Calculated properties

r2SCAN meta-GGA predicts that triclinic Tc₃Fe₉Co(041̄) surface [P1] has a surface energy of 2.51 J/m².
r2SCAN meta-GGA predicts that cubic VFe [Fd3̄m] has a Wulff-shape surface energy Σγ_hkl A_hkl/ΣA_hkl of 2.844 J/m², a largest {hkl} Wulff area fraction of 33 %, a Wulff shape flatness of 1, an elongation ratio of the Wulff shape of 1, a sphericity of the Wulff shape of 0.98 and a nanoparticle formation energy (size 5 nm) of 0.194 eV atom⁻¹.
DD-r2SCANH with spin-orbit coupling predicts that 3R-CuScO₂ has a calculated bandgap of 3.96 eV. When it is measured, the optical gap is 3.88 eV (3-layer polytype, powder, UV-vis absorption spectra).
r2SCAN meta-GGA predicts that orthorhombic CoNiSi(100) surface [Pnma] has a vacuum work function of 4.41 eV.
r2SCAN meta-GGA gives monoclinic BaAl₂O₄ [P2₁] (without spin polarization) a heat of formation of -3.33 eV atom⁻¹. Experimentally, BaAl2O4 (hexagonal, P63) has a formation enthalpy of -2324.2 kJ/mol (298 K).
r2SCAN+rVV10 predicts that C6O10N10F2 [P21/c] has a calculated minimum direct band gap of 2.54 eV.
r2SCAN+rVV10 predicts that Y2Ga3Ge [Pmm2] has a total magnetic moment per atom of 0.00 Bohr magnetons per atom.
r2SCAN+U predicts that γ-Fe₂SiO₄ [Fd3̄m] has a bulk modulus B0 of 200 GPa. As measured, Fe2SiO4 (Fd-3m) has a bulk modulus of 197 GPa (powder X-ray diffraction under hydrostatic pressure).
r2SCAN+rVV10 gives Mo3S7Cl4 [P21/c] a ρ of 3.29 g/cm^3, an energy above the convex hull of competing phases of -2 meV per atom and a cohesive energy (E_coh) of 4.07 eV atom⁻¹.
OFR2 gives monoclinic Ni₃Pd₄ [C2/m] a V/N of 13.0 Å³/atom.
a learned potential (on structures that it relaxed and DFT didn't) predicts that La₂Sn₂O₇ pyrochlore (ion: O, by: vacancy, directions: 3) has a 3D percolation barrier for oxygen vacancy hopping, computed with a machine-learning force field (MLFF) of 0.78 eV.
r2SCAN meta-GGA predicts that orthorhombic Cd₄TeSe₃ [Pmm2] has a bulk modulus B0 of 48 GPa.
r2SCAN meta-GGA predicts that the Cl interstitial (Clᵢ) in monoclinic ScHf₅N₆ [C2/m] (remark: with one N atom pushed out of its site) has a volume change on inserting one Cl atom of 23.6 Å^3.
r2SCAN+rVV10 predicts that a neutral S monovacancy (VS) in tetragonal Mg₅Te₄S [I4̄m2] (S-rich growth conditions) has an E_f of 4.73 eV.
r2SCAN+rVV10 predicts that CdZnSn2Sb4 [I-4] has a ρ of 5.73 g/cm^3, an energy above the convex hull of competing phases of 4 meV per atom and a cohesive energy (E_coh) of 2.70 eV atom⁻¹.
r2SCAN meta-GGA predicts that monoclinic Bi₂O₂(SO₄) [P2₁/c] has a V/N of 15.8 Å³/atom.